First-principles data

wurtzite GaSb (P63mc, #186), (11-20) facet, 8.6 Å thick | PBE+D3(BJ) (remark: doubtful: it includes the strain energy of another functional's geometry) | surface energy 0.61 J/m2
Pb3STe2 (I4/mmm, #139), neutral vacant Pb site (Va_Pb) (next to 4 S and 2 Te), 30-atom cell, μi = μi(pure element) | DFT (PBE) (remark: doubtful: it includes the strain energy of another functional's geometry) | ΔEf 1.28 eV
NiAs-type PtSb, (11-20) facet, 6.3 Å thick | SevenNet-0 (machine-learned potential) | surface energy 0.66 J/m2
Ta2S5 (Pmmn), (010) surface, 21.9 Å film | DFT (PBEsol) | surface energy 0.58 J/m2
MnNbO4 (I-4m2, #119) | DFT (PBE) | a-axis length 3.928 Å | c 9.621 Å | density 4.738 g/cc | mean distance to the closest neighbouring atom 2.000 Å | smallest interatomic separation 1.998 Å [observed: MnNbO4 (rutile, P42/mnm): density 5.02 g/cm³ (293 K, pycnometry)]
CdCl2 (R-3m, #166), sheet, 1 monolayer | r²SCAN+D3(BJ) | effective mass of electrons 0.47 m₀
CrB-type CaSi, (001) facet, 5.8 Å thick | revPBE+D3(BJ) | workfunction 3.42 eV
Cs3Mg3Br5Cl4 (P-1, #2) | DFT (r2SCAN) | average distance between Br and its 2 nearest neighbours 2.688 Å
ordered In0.6Ga0.2Al0.2P (R3m, #160), (11-20) facet, 8.1 Å thick | HSE03 | calculated Eg (direct) 2.166 eV
ScTaO4 (Cmmm, #65), W atom occupying a Ta lattice site (W_Ta), 1-in-4 doping, with -3% equibiaxial strain parallel to (100), a {110} plane of the underlying tetragonal lattice | rSCAN (remark: doubtful: it includes the strain energy of another functional's geometry) | substitution energy E_sub 3.40 eV
Ca6As3Br2Cl (P31m, #157) | DFT (PBEsol) | static εr 9.8
E-phase TiNiSi | DFT (r2SCAN) | calculated band-gap energy 0.00 eV
BaSrTi2Te6 (P-6m2) | DFT (PBE) | density of states within about 0.4 eV of the Fermi energy 0.509 states/eV per atom | maximum phonon frequency at Γ (simulation cell) 259.4 1/cm
zinc-blende CdSe (F-43m), (110) surface, 8.6 Å film | PBE+D3(BJ) | ionization energy 5.66 eV [observed: CdSe (phase not stated): ionisation energy 6.62 eV (single crystal, (110) face, 1x1 surface)]
MoSTe (R3m), sheet, 4 layers | WC (remark: doubtful) | workfunction 5.85 eV
ordered Sb2Se0.5Te2.5 (P1, #1), neutral vacant Te site (Va_Te) (site 4 of 5), 30-atom cell, μi = μi(pure element) | PET-OMat-S+D3(BJ) (machine-learned potential) | ΔEf 1.46 eV
o-HfO2 (Pca21, #29), (100) facet, 10.4 Å thick | DFT (PBEsol) | ionization energy 7.20 eV
orthorhombic PtSi (Pnma, #62), (001) facet, 12.0 Å thick | PET-OMat-S (machine-learned potential) | surface energy 1.38 J/m2
Ru, (10-10) film, approximately 7 Å thick, with Ir on the outermost Ru sites | DFT (PBEsol) | workfunction 5.63 eV
HgCd2S2Se (P3m1, #156), (11-20) facet, 4.2 Å thick | HSE06+D3(BJ) | calculated Eg (direct) 2.635 eV
ordered Sn0.125Ge0.875Se0.625Te0.25S0.125 (Pm, #6) | rSCAN (remark: doubtful: it includes the strain energy of another functional's geometry) | energy relative to the composition-weighted average of SnGe7Se5Te3 and SnGe7Se5S3 in their Pm forms 7.600 meV per atom
SiAsPO7 (P21) | hybrid DFT (HSE06) (remark: doubtful: it includes the strain energy of another functional's geometry) | energy relative to the composition-weighted average of SiP2O7 and SiAs2O7 in their P21/c forms 5.395 meV per atom
3R-GaSe | PBE+D3(BJ) | calculated band-gap energy 0.78 eV [observed: band gap 2.0 eV]
HfTe2 (P-3m1, #164) | hybrid DFT (HSE06) | calculated band-gap energy 0.00 eV
Pt2Mo-type VNi2 | DFT (PBEsol) | density of states within about 0.2 eV of the Fermi energy 0.904 states/eV per atom | average Fermi velocity 3.321 10⁵ m/s
GeSc2SeTe2S (Imm2, #44) | PET-OMAD-S (machine-learned potential) | atomic volume 24.9 Å³/atom
Nb3B2 (P4/mbm), (100) surface, 6.2 Å film | DFT (PBE) (remark: doubtful: it includes the strain energy of another functional's geometry) | surface energy 3.25 J/m2
ordered Cd0.8Hg0.2S (R3m, #160), (11-20) facet, 6.2 Å thick | DFT (r2SCAN) | ionization energy 6.00 eV
TaWGe4 (Cmmm), (100) surface, 4.7 Å film | WC | density of states within about 0.2 eV of the Fermi energy 0.774 states/eV per atom
TaTe4 (P4/mcc, #124), (100) facet, 6.6 Å thick | DFT (LDA) (remark: doubtful: it includes the strain energy of another functional's geometry) | surface energy 0.28 J/m2
MnTiO3-I, neutral antisite Ti on the Mn sublattice (Ti_Mn), 40-atom cell, μi = μi(pure element) | DFT (PBEsol) (remark: doubtful) | ΔEf -2.40 eV
SbAs (R3m), (11-20) surface, 6.1 Å film | MACE-MPA-0 (machine-learned potential) | surface energy 0.50 J/m2